formula	symmetry	theory	volume [Å³ per atom]	observed
CdSnCl4	#10	r2SCAN+rVV10	27.1	-
Hf4Mn3Ir	Pmmm	r2SCAN meta-GGA	17.5	-
Pa2O2Se2S	#166	r2SCAN+rVV10	19.8	-
C4H3KO4	#57	r2SCAN+rVV10	11.2	volume 11.52 Å³/atom (15 K, diffraction)